DFT results

hybrid DFT (HSE06) predicts that the (100) surface plane of SrPdMnGe<sub>2</sub> in I-4m2 (8.5 Å slab) has a calculated band-gap energy of 0.00 eV.
HSE06+D3(BJ) predicts that ordered Al$_{0.125}$In$_{0.125}$Ga$_{0.75}$Te$_{0.75}$Se$_{0.25}$ in Cm has a calculated band-gap energy of 1.01 eV.
hybrid DFT (HSE06) gives the (100) surface plane of zircon-type thulium orthovanadate (3.5 Å slab) a calculated band-gap energy of 4.84 eV. In the lab, bulk TmVO4 (I41/amd) shows a band gap of 3.7 eV (optical measurement).
HISS+SOC predicts that AgSbSe in Pnma has a calculated band-gap energy of 0.72 eV.